Simulation summary

SnGe [P63mc]; DFT-LDA; energy relative to the P2/c phase -66.18 meV atom⁻¹
beta-NaFeO2-type ZnGeN₂, +3% uniaxial deformation along [010]; CHGNet 0.3.0 (machine-learned potential); energy relative to the unstrained structure 4.271 meV atom⁻¹; uniaxial tensile stress (negative in compression) 3.814 GPa
Sr2HfZrO6 [I4/m], on the lattice of Sr2HfTiO6; GGA-PBE; computed direct band gap 4.266 eV
ordered Sc₀.₆Al₀.₄N [I4/mmm, no. 139]; GGA-PBE (remark: doubtful: it includes the strain energy of another functional's geometry); formation enthalpy -1.58 eV atom⁻¹
GaAlO₃ [R32, no. 155], at the lattice parameters of InAlO₃; r²SCAN; bulk modulus K 120 GPa
CoNiF₄ [Cmmm, no. 65]; GGA-PBEsol; net spin moment 0.17 μ_B/atom
L12 AgAu₃ [Pm3̄m, no. 221]; EAM (force field); vL (polycrystal) 3.395 km s⁻¹; vt (polycrystal) 1.366 km s⁻¹; elastic Debye temperature θD 179.8 K
MgLaLuO₄ [I4mm, no. 107], under an applied pressure of 3 GPa; GGA-PBEsol; electron effective mass m* 0.53 m₀
BiScSe₂Te [R3m, no. 160]; PBE+D3(BJ); hole effective mass (harmonic mean over directions) 0.418 m₀
ordered W₀.₇₅Mo₀.₂₅S₀.₅Se₁.₅ [Pm, no. 6], +4.5% uniaxial deformation along [010]; GFN1-xTB (tight binding); electron effective mass m* 0.90 m₀
KBi₂ [Fd3̄m, no. 227]; GGA-PBEsol; volume 35.2 Å^3/atom
sphalerite ZnSe; PBE+U; volume 23.2 Å^3/atom [lab value: volume = 22.76 Å³/atom (diffraction)]
MnPd [Pm-3m]; DFT-LDA (remark: not the ground state); net spin moment 2.14 μ_B/atom
Li₂VNbO₆ [P4/m, no. 83]; GGA-PBEsol; computed electronic band gap 0.72 eV
wurtzite BeO [P63mc]; Tersoff (force field); volume 7.4 Å^3/atom [lab value: volume = 6.90 Å³/atom (diffraction)]
ordered Sn₀.₂₅Ge₀.₅Si₀.₂₅O₂ [P2/m, no. 10], biaxially strained by -1% in the (001) plane; HSE06@PBE; computed electronic band gap 3.75 eV
HfGe₂SiO₈ [P2, no. 3]; SevenNet-l3i5 (machine-learned potential); frequency of the lowest Γ-point optical mode (negative values denote imaginary frequencies) 113.4 cm-1
RhCo₃ [P6̄m2, no. 187], +3.6% uniaxial deformation along [0001]; GGA-PBEsol; mean transverse normal strain -0.724 %
spinel MgCr₂S₄; GGA-PBEsol; highest spin moment of any atom 2.886 Bohr magnetons
AuO4I [I-42m]; PBE+D3(BJ) (remark: doubtful); formation enthalpy 0.08 eV atom⁻¹
stannite Cu₂ZnSnS₄; GGA-PBE; volume 20.4 Å^3/atom [lab value: Cu2ZnSnS4 (I-4): volume = 20.02 Å³/atom (293 K, diffraction)]
ordered Na₀.₅Li₀.₅Te [P3m1, no. 156]; WC; volume 28.4 Å^3/atom
YGaN₂ [P4̄m2, no. 115]; r²SCAN+rVV10; electron effective mass m* 0.22 m₀
Ba₃Fe₂O₅Se [P4/mmm, no. 123], at the lattice parameters of Ba₃Fe₂O₅Te; GGA-PBEsol; ⟨dNN⟩ 2.327 Å; mean distance between the selenium site and the 22 closest atoms 3.939 Å
ordered In₀.₅Ga₀.₃₇₅Al₀.₁₂₅N [P3m1, no. 156]; DFT-LDA (remark: doubtful: it includes the strain energy of another functional's geometry); formation enthalpy -0.54 eV atom⁻¹
SrGeCl₄ [P4/nmm, no. 129]; rev-vdW-DF2; electron effective mass m* 0.56 m₀
Mo9PtNiCu [P4mm]; MACE-MPA-0 (machine-learned potential); G_VRH 58.68 GPa; E_VRH 163.3 GPa; elastic stiffness constant C11 302.2 GPa; elastic stiffness constant C12 216.8 GPa; elastic stiffness constant C13 232.1 GPa; elastic stiffness constant C33 287.5 GPa
ScBN₂ [P4/mmm, no. 123]; MS2; mean carrier speed at the Fermi energy 4.385 10⁵ m/s
YCu [Pm3̄m, no. 221]; GGA-PBEsol (remark: without LO-TO splitting); top zone-centre optical mode 148 cm-1
Ba3Zr2Te7 [I4/mmm]; GGA-PBEsol (remark: doubtful: it includes the strain energy of another functional's geometry); formation enthalpy -1.21 eV atom⁻¹
Y2Sc3N5 [R-3m]; MACE-MPA-0 (machine-learned potential); volume 12.8 Å^3/atom
cubic Laves phase HfZn₂; GGA-PBEsol; volume 15.8 Å^3/atom [lab value: volume = 16.34 Å³/atom (diffraction)]